Formula  Symmetry  Case  Theory  Result  experiment
MoRuCo  Amm2  -  DFT (r2SCAN)  E_form 0.15 eV atom⁻¹  -
Cm3CdO4  R-3m, rhombohedral  -  LDA (VWN)  largest on-site spin moment 6.508 μ_B  -
palmierite-type strontium orthovanadate  -  +0.75% uniaxial deformation along [1-100]  DFT (PBEsol)  strain energy per atom 0.190 meV/atom; uniaxial stress σ (positive in tension) 0.669 GPa  -
Sr  Im-3m  -  DFT (PBEsol)  elastic constant C44 15.25 GPa; Poisson's ratio (Voigt–Reuss–Hill average) 0.261  Sr (α (A1), Fm-3m): Poisson's ratio = 0.28 (298 K)
ErAgS2  I41md, tetragonal  -  hybrid DFT (HSE06)  magnetization M 0.75 μB/atom  -
Ca4Au3Sb  I4/mmm, tetragonal  -  BEEF-vdW  E_form -0.85 eV atom⁻¹  -
Ta3ReS6Se2  Imm2, orthorhombic  -  rVV10  E_form -0.93 eV atom⁻¹  -
GaAl5SbAs5  Pmm2, orthorhombic  [100], [010] shear strain component = +4.5%  rMS-RPBEl  hole conductivity effective mass (directional harmonic mean) 0.249 m₀; strain energy per atom 4.577 meV/atom; stress in shear 1.306 GPa  -
Ba2AgLiTe2F2  P-4m2, tetragonal  [001], [100] shear strain component = +4.5%  GW (G0W0@HSE06)  calculated E_gap 3.50 eV  -
CsErCdTe3  Cmcm  +1.5% uniaxial strain along [001]  DFT (PBEsol)  atomic volume 36.3 Å³/atom  unstrained CsErCdTe3 (Cmcm): volume = 36.59 Å³/atom (293 K, diffraction)
Pd4CdO8  R-3m, rhombohedral  -  DFT-LDA  average DOS within approximately ±0.4 eV of the Fermi level 0.613 states/eV per atom  -
ScGaN2  P3m1, trigonal  at 3 GPa  DFT (PBEsol)  conduction-band effective mass 0.22 m₀  -